rhombohedral yttrium oxyfluoride in R-3m by GGA-PBEsol -> calculated smallest direct gap 4.944 eV [measured: band gap = 7.2 eV (powder)]
As3 Ga4 P1(11-20) surface in R3m, film 10.1 angstroms in thickness by HSE03 -> calculated smallest direct gap 1.508 eV [measured: As3 Ga4 P1 (alloy, F-43m): band gap = 1.72 eV (film, photoluminescence)]
As1 Ga1 In1 N1(11-20) surface in P3m1, film 7.5 angstroms in thickness by r2SCAN+rVV10 -> calculated smallest direct gap 0.808 eV
As3 Ga5 P2(100) surface in Imm2, film 3.9 angstroms in thickness by HSE06@PBE -> calculated smallest direct gap 2.400 eV [measured: bulk GaAs0.6P0.4 (alloy, F-43m): band gap = 1.91 eV (300 K)]
S1 Se1 Sn2 in P2_1/m, atomically thin sheet, 2L by HSE03 -> calculated smallest direct gap 1.344 eV
ThSiO4 in I41/amd, (110) surface, 10.1 Å film by r2SCAN+D3(BJ)-ATM -> calculated smallest direct gap 4.743 eV
Ga2 Se1 Te1 in R3m, atomically thin sheet, 3L by r2SCAN+D4 -> calculated smallest direct gap 0.937 eV [measured: GaTe0.5Se0.5 (alloy, monoclinic, C2/m): band gap = 1.8 eV (nanostructure, photoluminescence)]
Br2 Cl3 Na5(100) surface in C2/m, film 9.1 angstroms in thickness by BLYP -> calculated smallest direct gap 4.646 eV